First-principles data

| formula | symmetry | case | functional | remark | result |
|---|---|---|---|---|---|
| Lu5Bi3S12 | C2 | - | r2SCAN+rVV10 | - | shear elastic modulus 31 GPa; modulus of elasticity in tension 78 GPa |
| MnCo (110) surface | Pm-3m, No. 221 | - | r2SCAN meta-GGA | - | work function 4.35 eV |
| Ti10Ge3Si3 (10-10) surface | P-62m, No. 189 | - | r2SCAN meta-GGA | - | surface energy σ 2.14 J m⁻² |
| Ca2CoMoO6 | P2_1/c, No. 14 | - | r2SCAN+U | - | ΔH_f -2.50 eV atom⁻¹ |
| silver pyrosulfate (010) surface | C2/c, No. 15 | - | r2SCAN+rVV10 | - | ionization energy 7.14 eV |
| Zn4B6O12S | I-43m, No. 217 | - | r2SCAN meta-GGA | - | net magnetic moment μ 0.00 μB per atom |
| hexagonal delafossite copper scandium oxide | - | - | a calculation of effective masses (r2SCAN on HSE06's structure, without spin-orbit coupling) | - | electron effective mass in the lightest direction 1.06 m_e; heaviest principal electron mass 1.22 m_e; conduction-band density of states effective mass 2.27 m_e; energy separation to the next conduction band at the CBM 0.72 eV; smallest splitting between the lowest and next conduction bands near the conduction band minimum 0.40 eV; abs(E_c↑ − E_c↓) 0.00 eV |
| Be3Hf2O7 | P-42_1m, No. 113 | - | r2SCAN meta-GGA | - | mass per unit volume 7.58 g/cm^3; formation energy ΔE_cp relative to the most competing phases 128 meV/atom; cohesive energy 6.93 eV atom⁻¹ |
| YPt5As | P4/mmm, No. 123 | - | r2SCAN meta-GGA | - | mass per unit volume 15.89 g/cm^3; formation energy ΔE_cp relative to the most competing phases -21 meV/atom; cohesive energy 5.83 eV atom⁻¹; density of states at the Fermi level 0.25 per eV per atom |
| aluminium tantalate | C2/m, No. 12 | - | r2SCAN meta-GGA | - | shear elastic modulus 88 GPa; modulus of elasticity in tension 229 GPa |
| CuZnS2 | I-42d, No. 122 | slab: large | RPBE | +0.45 eV on another face | ΔE_ads(HCOO) at the RPBE level 0.04 eV |
| Sc3TaO7 | Cmcm, No. 63 | - | r2SCAN meta-GGA | - | V/N 11.4 Å3/atom |
| LiBe2InTe4 | I-42m, No. 121 | - | r2SCAN+rVV10 | - | shear elastic modulus 22 GPa; modulus of elasticity in tension 56 GPa |
| K3La(O2)3 | P2_13, No. 198 | - | HSEsol | - | ΔH_f -1.53 eV atom⁻¹ |
| Ba2Y3Te6 | C2/m, No. 12 | - | r2SCAN+rVV10 | - | net magnetic moment μ 0.00 μB per atom |
| KTi6Ru6Al2Bi2 | P-4m2 | - | r2SCAN meta-GGA | - | net magnetic moment μ 0.00 μB per atom |
| La4O4TeS | P-3m1, No. 164 | - | HSE06 hybrid DFT | - | ΔH_f -3.20 eV atom⁻¹ |
| NaBa2SrCaB3N6 | C2/m, No. 12 | site: Sr | PBEsol ΔSCF, scaled to measurement | - | estimated position of the lowest-energy 4f–5d absorption of trivalent cerium 2.68 eV |
| potassium lanthanum sulfide | R-3m, No. 166 | - | r2SCAN+rVV10 | - | mass per unit volume 3.51 g/cm^3; cohesive energy 5.03 eV atom⁻¹ |
| GaAlN2 (100) surface | P-4m2, No. 115 | - | r2SCAN meta-GGA | - | surface energy σ 2.26 J m⁻² |
| CaPa2CO4 | R-3m, No. 166 | - | a fit to the RPA's screening (on r2SCAN's bands) | - | range-separation parameter μ 1.41 Å⁻¹ |
| CuHgAlTe3 | C222, No. 21 | - | r2SCAN+rVV10 | - | shear elastic modulus 20 GPa; modulus of elasticity in tension 54 GPa |
| ThPd5Cd2 | I4/mmm, No. 139 | - | r2SCAN meta-GGA | - | mass per unit volume 11.57 g/cm^3; formation energy ΔE_cp relative to the most competing phases 18 meV/atom; cohesive energy 4.26 eV atom⁻¹; density of states at the Fermi level 0.32 per eV per atom |
| CaAl2Si2-type BaMg2As2 | - | - | r2SCAN meta-GGA | - | net magnetic moment μ 0.00 μB per atom |